At the SCAN+rVV10 level, FePt4Zn (space group P4/mmm) (-3% biaxial strain in the (001) plane) shows a cell volume per atom of 13.6 Å³/atom.

At the DFT (PBEsol) level, Sc2Mn4SiGeC2 (space group Amm2) shows a cell volume per atom of 12.5 Å³/atom.

At the PET-OMat-S (machine-learned potential) level, Zr2HfRh3 (space group Immm) shows a cell volume per atom of 18.2 Å³/atom.

At the GAM level, Co2Al3 (space group P-3m1) shows a cell volume per atom of 13.5 Å³/atom.

According to DFT (PBEsol), Al2NP (space group R3m) (at 4 GPa) has a cell volume per atom of 14.4 Å³/atom.

At the SevenNet-0 (machine-learned potential) level, V15Co (space group Cmmm) (remark: doubtful: it relaxed to a cell whose proportions differ from the given one's by over 8%) shows a cell volume per atom of 13.2 Å³/atom.

At the DFT (r2SCAN) level, Nb2MoAl (space group Fm-3m) shows a cell volume per atom of 16.8 Å³/atom.

At the HSE06+D3 level, NbSI2 (space group C2) shows a cell volume per atom of 31.8 Å³/atom.

At the r2SCAN+D3(BJ) level, RbVOBr4 (space group C2) (remark: doubtful: two programs disagree under rev-vdW-DF2) shows a cell volume per atom of 27.8 Å³/atom.

At the CHGNet 0.3.0 (machine-learned potential) level, Ni5Cu3In4 (space group P3m1) (at 4 GPa) shows a cell volume per atom of 14.0 Å³/atom.

At the hybrid DFT (HSE06) level, Pb5MgSe3Te3 (space group P3m1) (-4.5% biaxial strain in the (11-20) plane) shows a cell volume per atom of 28.8 Å³/atom.

According to DFT-LDA, Sr4Sb2S (space group I4/mmm) has a cell volume per atom of 34.4 Å³/atom.

According to DFT (PBEsol), Ti2TaSn (space group P42/mmc) (-2% biaxial strain in the (001) plane) has a cell volume per atom of 17.2 Å³/atom.

According to DFT (r2SCAN), Cr3Fe (space group Pm-3n) (remark: doubtful) has a cell volume per atom of 11.0 Å³/atom.

According to DFT (r2SCAN), BeMg3S4 (space group I-42m) has a cell volume per atom of 20.3 Å³/atom.

At the EAM (force field) level, NiAl4 (space group I4/m) (+1.2% biaxial strain in the (001) plane) shows a cell volume per atom of 14.4 Å³/atom.

According to DFT (r2SCAN), Cu2BiAlSe4 (space group I-42m) has a cell volume per atom of 24.5 Å³/atom.

According to PET-OMat-S (machine-learned potential), stannite-type Cu2HgSnTe4 (+1.2% uniaxial strain along [001]) has a cell volume per atom of 31.2 Å³/atom.

According to r2SCAN+D3(BJ), ZrPt2Se4Te2 (space group Cm) has a cell volume per atom of 24.4 Å³/atom.

At the DFT (r2SCAN) level, SrTa2V2O11 (space group Cm) shows a cell volume per atom of 14.9 Å³/atom.

According to r2SCAN+rVV10, SnCl2 (space group P-3m1) has a cell volume per atom of 29.5 Å³/atom. As measured, SnCl2 (Pnma) has a volume of 26.49 Å³/atom (diffraction).

At the DFT (r2SCAN) level, hexagonal NbB2 (+1.2% biaxial strain in the (10-10) plane) shows a cell volume per atom of 9.4 Å³/atom.

At the r2SCAN+D3(BJ) level, C10H8Br2F2Sb2Pt (space group P-1) (-1% biaxial strain in the (100) plane) shows a cell volume per atom of 13.3 Å³/atom.

According to SCAN, β1-Ni3Si has a cell volume per atom of 10.3 Å³/atom.